Calculated properties

| Compound | Space group | System | Method | Remark | Result | experiment |
|---|---|---|---|---|---|---|
| intermetallic Hf3Zn2 | P4/mmm, #123 | (101) surface plane, 9.5 Å slab | DFT (PBEsol) | - | E_surf 2.05 J/m2 | - |
| hafnium iridium arsenide (Hf4IrAs) | P4/mcc, #124 | - | optPBE-vdW | - | average DOS within approximately ±0.4 eV of the Fermi level 0.845 states/eV per atom | - |
| ZrTa2WC4 | I-4m2 | neutral W vacancy, 32-atom cell, from the pure elements | vdW-DF2 | doubtful: it includes the strain energy of another functional's geometry | ΔE_f 1.10 eV | - |
| intermetallic Co2AgAl4 | R3m, #160 | - | DFT-LDA | - | average DOS within approximately ±0.4 eV of the Fermi level 0.722 states/eV per atom; near-E_F spin polarization -18.63 %; largest single-site spin moment (m_max) 0.574 Bohr magnetons | - |
| MgCd2Y3PtCu2 | Amm2, #38 | - | r2SCAN meta-GGA | - | enthalpy of formation -0.50 eV atom⁻¹ | - |
| aluminum yttrium oxide (AlYO3) | C2/m, #12 | - | DFT (PBEsol) | - | V/N 12.3 Å³/atom | AlYO3 (P63/mmc): volume = 12.34 Å³/atom (diffraction) |
| intermetallic Nb2FeGa3 | P63/mmc, #194 | (10-10) surface plane, 13.1 Å slab | SOGGA | - | electron work function 4.02 eV | - |
| intermetallic Mo2Zn | - | slab model of the (10-10) surface, slab thickness ca. 12 Å, Miller indices {211} referred to the underlying cubic lattice | HSE06 hybrid DFT | - | average DOS within approximately ±0.2 eV of the Fermi level 0.531 states/eV per atom | - |
| magnesium diiodide | R-3m, #166 | 2D form, layer count 2 | HSE06+D3 | - | calculated minimum direct band gap 4.956 eV; m_h* (harmonic average over directions) 0.670 m0 | - |
| intermetallic Ca6Ag5PdAl9 | P-1, #2 | intermediate pair configuration | r2SCAN meta-GGA | - | closest separation of the Pd atom pair 4.393 angstrom | - |
| barium nickel germanide (Ba2NiGe) | R3m, #160 | (11-20) surface plane, 4.3 Å slab | WC | - | average DOS within approximately ±0.2 eV of the Fermi level 1.050 states/eV per atom | - |
| intermetallic PdCuAl2 | P4/mmm, #123 | neutral Cu-on-Al antisite defect, 32 atoms/cell | r2SCAN meta-GGA | - | mean outward NN displacement Δr around the defect 0.026 angstrom; max. displacement of host atoms 0.073 angstrom | - |
| dicesium uranium hexabromide | Fm-3m, #225 | - | MGGAC | - | net magnetization 0.22 μ_B/atom | - |
| lanthanum copper rhodium germanide (LaCuRhGe2) | I-4m2, #119 | (100) surface plane, 8.4 Å slab | DFT (PBEsol) | - | E_surf 1.31 J/m2 | - |
| zirconium nitride (Zr4N) | - | slab model of the (110) surface, thickness ≈ 11 Å | HSE06 hybrid DFT | - | electron work function 2.99 eV | - |
| manganese zinc nitride (MnZn2N3) | Cmc21, #36 | (100) surface plane, 4.7 Å slab | DFT (PBEsol) | not the ground state | electron work function 4.11 eV | - |
| Sc4IrCoNi2 | R-3m | (11-20) surface, 8.9 Å film | r2SCAN meta-GGA | - | E_surf 1.63 J/m2 | - |
| tantalum niobium molybdenum phosphide (TaNbMoP3) | Cm, #8 | (010) surface plane, 6.5 Å slab | HSE03+SOC | - | calculated E_g 0.00 eV | - |
| Ni2B | Pnma | (001) surface, 9.3 Å film | DFT (PBEsol) | - | calculated E_g 0.00 eV | bulk Ni2B (I4/mcm): band gap = 0 eV (metallic, no gap) |
| gold tin antimonide (AuSn3Sb) | P21/c, #14 | (001) surface plane, 11.9 Å slab | HSE06 hybrid DFT | - | calculated E_g 0.00 eV | - |
| Ba3Mg6CuAg2In3 | Fmm2, #42 | - | DFT (PBEsol) | - | average DOS within approximately ±0.4 eV of the Fermi level 0.662 states/eV per atom | - |
| intermetallic MgY2Ag | P4/mmm, #123 | - | HISS | - | average DOS within approximately ±0.2 eV of the Fermi level 0.654 states/eV per atom; mean Fermi speed 4.800 10⁵ m/s | - |
| lanthanum silver aluminum germanide (La3AgAl3Ge2) | P31m, #157 | neutral interstitial Ge, 27 atoms/cell | r2SCAN meta-GGA | - | average DOS within approximately ±0.4 eV of the Fermi level 0.404 states/eV per atom | - |
| Sr6N2OF3 | C2/m | - | r2SCAN meta-GGA | - | average DOS within approximately ±0.4 eV of the Fermi level 0.251 states/eV per atom | - |
| barium strontium tin oxide (BaSr3Sn2O8) | Cm, #8 | - | DFT-LDA | - | conduction-band effective mass 0.40 m0 | - |
| zinc mercury sulfide (Zn2HgS3) | Cmc21, #36 | - | r2SCAN meta-GGA | - | bulk elastic modulus 71 GPa | - |
| Sc6Ge2PS3 | P-1, #2 | I on the S site (site 2 of 2), substitution level 1/9 | HISS | - | average DOS within approximately ±0.4 eV of the Fermi level 0.203 states/eV per atom | - |
| InAl5N5As | P3m1 | - | r2SCAN meta-GGA | - | lattice parameter a 3.271 angstrom; lattice parameter c 16.57 angstrom | - |
| intermetallic NbFeNiGa | I-4m2, #119 | (100) surface plane, 3.8 Å slab | DFT (PBEsol) | - | average DOS within approximately ±0.2 eV of the Fermi level 0.799 states/eV per atom | - |
| intermetallic PtAu4 | I4/m, #87 | neutral interstitial Pt, supercell of 30 atoms, under platinum-rich conditions | SevenNet-l3i5 (machine-learned potential) | - | ΔE_f 3.14 eV | - |
| Zn3Hg2Se2Te3 | Imm2, #44 | - | r2SCAN meta-GGA | - | m_h* (harmonic average over directions) 0.368 m0; excess enthalpy over a mechanical mixture of Imm2 Zn5Se2Te3 and Imm2 Hg5Se2Te3 9.444 meV per atom | - |
| hafnium platinum sulfide (Hf3PtS8) | - | neutral S vacancy defect (site 4 of 4) in a sheet, 36 atoms/cell | r²SCAN+D3(BJ) | doubtful | ionization potential 6.48 eV | - |